Task: estimate the HSE result for a (11$\bar{2}$0)-oriented surface of YAuSi [P6$_{3}$mc, no. 186] (4.3 Å thick film).
Answer: computed electronic band gap 0.85 eV

Task: estimate the r2SCAN+D3(BJ) result for the neutral Al$_{Ga}$ defect in Ga$_{2}$Al$_{2}$N$_{3}$P [Cmm2, no. 35] (periodic cell with 32 atoms).
Answer: computed maximum gap around the Fermi energy 0.407 eV and computed E$_{gap}$ (HOMO-LUMO) 0.407 eV

Task: estimate the DFT-LDA result for the (11-20) surface of delafossite ScCuO2 [R-3m] (6.4 Å film) (remark: doubtful: it includes the strain energy of another functional's geometry).
Answer: surface energy σ 1.30 J/m^2

Q: What does r²SCAN give for the (010) surface of SnSiO4 [Cmmm] (12.9 Å film)?
A: The surface energy σ is 1.42 J/m^2.

Task: estimate the r²SCAN result for the (100) surface of PtSi [I4/mcm] (8.2 Å film).
Answer: density of states within about 0.2 eV of the Fermi energy 0.366 states/eV per atom

Q: What does AM05 give for the Zn$_{Li}$ defect in lithium hexafluorotantalate [R$\bar{3}$, no. 148] (1 out of 4)?
A: The total magnetic moment per cell is 1 μ_B and the largest on-site spin moment is 0.259 μ_B.

Task: estimate the PET-OMat-S+D3(BJ) (machine-learned potential) result for the (010) surface of Ga2SSe2 [Cm] (11.3 Å film).
Answer: surface energy σ 0.47 J/m^2

Q: What does HSE give for the Al$_{Si}$ defect in TiRuSi [Pnma, no. 62] (1 out of 8)?
A: The density of states within about 0.4 eV of the Fermi energy is 0.239 states/eV per atom.

Q: What does PBEsol+DMFT give for ScFe$_{4}$Ga$_{4}$Al$_{4}$ [I4/mmm, no. 139]?
A: The maximum dynamically screened moment of a d shell in the paramagnetic state is 0.924 μ_B and the instantaneous d-shell moment (maximum over sites) is 1.884 μ_B.

Q: What does DFT-LDA give for AgPS [Pnma, no. 62]?
A: The density of states within about 0.4 eV of the Fermi energy is 0.079 states/eV per atom.

Q: What does r2SCAN-L give for the Sn$_{Zr}$ defect in ZrTi$_{2}$TaN$_{4}$ [P2/m, no. 10] (1 out of 4) (remark: doubtful: it includes the strain energy of another functional's geometry)?
A: The ΔE$_{sub}$ is 6.27 eV.

Task: estimate the r²SCAN result for TlIn$_{3}$Sc$_{4}$O$_{8}$ [Pm, no. 6].
Answer: heat of formation -2.52 eV per atom

Task: estimate the r²SCAN result for Ca substituting for Mg in NaMgIrH6 [F-43m] (1 in 4).
Answer: a 6.904 Å, mean distance between the dopant and its 12 nearest neighbours 2.516 Å and change in average atomic volume 4.298 %

Task: estimate the GGA-PBEsol result for the Sc$_{Pt}$ defect in pyrite platinum pernitride (1 out of 8).
Answer: ΔE$_{sub}$ -2.17 eV

Task: estimate the vdW-DF-cx result for the (001) surface of RbSbS2 [P-1] (11.5 Å film).
Answer: ionization potential (IP) 4.31 eV

Q: What does r²SCAN give for the neutral Vac$_{Ag}$ defect in Mg$_{2}$Au$_{9}$Ag [P4/mmm, no. 123] (periodic cell with 48 atoms)?
A: The density of states within about 0.4 eV of the Fermi energy is 0.281 states/eV per atom.

Task: estimate the mBEEF result for a (100)-oriented surface of NpPd$_{2}$Ge$_{2}$ [I4/mmm, no. 139] (8.2 Å thick film) (remark: doubtful: it includes the strain energy of another functional's geometry).
Answer: surface energy σ 1.27 J/m^2

Q: What does rev-vdW-DF2 give for an isolated sheet of β-H$_{2}$CoO$_{2}$ (2L)?
A: The energy of cleavage is 0.55 J/m^2.

Task: estimate the r²SCAN result for Ta substituting for Pb (site 1 of 2) in Pb3O4 [Pbam] (1 in 12) (remark: doubtful).
Answer: total magnetic moment per cell 0.333 μ_B and largest on-site spin moment 0.062 μ_B

Q: What does LAK give for the neutral K$_{Ag}$ defect in Rb$_{2}$KAg$_{3}$Sb$_{2}$ [R$\bar{3}$m, no. 166] (32-site supercell, all Δμ = 0 relative to the elemental phases) (remark: doubtful: it includes the strain energy of another functional's geometry)?
A: The E$_{form}$ is 0.79 eV.

In the lab, CaH2 (Pnma) shows a formation enthalpy of -189 kJ/mol (298.15 K).
Q: What does HSE give for cotunnite-type calcium hydride [Pnma, no. 62]?
A: The heat of formation is -0.61 eV per atom.

Task: estimate the DFT-LDA result for a (010)-oriented surface of SrBiO$_{2}$Br [P2$_{1}$/m, no. 11] (8.5 Å thick film).
Answer: computed electronic band gap 3.15 eV

Task: estimate the GGA-PBEsol result for a (11$\bar{2}$0)-oriented surface of ZrNbCAs [P$\bar{3}$m1, no. 164] (8.4 Å thick film).
Answer: density of states within about 0.2 eV of the Fermi energy 0.392 states/eV per atom

As measured, undoped Fe3Al2Si3 (P-1) has a band gap of 0.18 eV (polycrystal, Arrhenius plot of resistivity).
Task: estimate the DD-PBE0 result for the Sb$_{Si}$ defect (6-fold site) in Fe$_{3}$Al$_{2}$Si$_{3}$ [P$\bar{1}$, no. 2] (1 out of 12).
Answer: computed maximum gap around the Fermi energy 0.208 eV, computed E$_{gap}$ (HOMO-LUMO) 0.208 eV, total magnetic moment per cell 1 μ_B and largest on-site spin moment 0.570 μ_B

Q: What does r2SCAN+D3(BJ) give for W$_{2}$V$_{2}$S$_{7}$Se [P3m1, no. 156]?
A: The density of states within about 0.4 eV of the Fermi energy is 0.153 states/eV per atom, the spin polarisation of the electronic states near the Fermi level is -38.38 % and the largest on-site spin moment is 1.054 μ_B.

Task: estimate the HSE result for the (100) surface of LaPtBN [P4/nmm] (7.6 Å film).
Answer: workfunction 2.97 eV

Q: What does GGA-PBEsol give for ordered Hf$_{1.75}$Ti$_{0.25}$Ir [Cm, no. 8] (close dopant pair) (remark: doubtful: the cells may differ in a second way, such as a distortion that only some of them made, so their differences needn't come from the stated change)?
A: The pair interaction energy (negative = attractive) is -0.222 eV.

Q: What does GGA-PBEsol give for Ti6BP2 [P-62m] (remark: without LO-TO splitting)?
A: The highest Γ-point phonon frequency is 617 cm^-1.

Q: What does HSE give for BaCaZnP2 [Cmc21]?
A: The computed maximum gap around the Fermi energy is 1.294 eV and the computed E$_{gap}$ (HOMO-LUMO) is 1.294 eV.

Task: estimate the HSE06+D3(BJ) result for Hf3PtS8 [C2/m].
Answer: computed maximum gap around the Fermi energy 1.883 eV and computed E$_{gap}$ (HOMO-LUMO) 1.883 eV

Task: estimate the r2SCAN-L result for the Pd$_{Au}$ defect in Y$_{2}$Au [Pnma, no. 62] (1 out of 8) (remark: doubtful: it includes the strain energy of another functional's geometry).
Answer: ΔE$_{sub}$ 0.14 eV

Task: estimate the BEEF-vdW result for a neutral O vacancy (next to 4 In) in In3AlO6 [P-6m2] (30-atom cell, from the pure elements) (remark: doubtful: it includes the strain energy of another functional's geometry).
Answer: E$_{form}$ 3.29 eV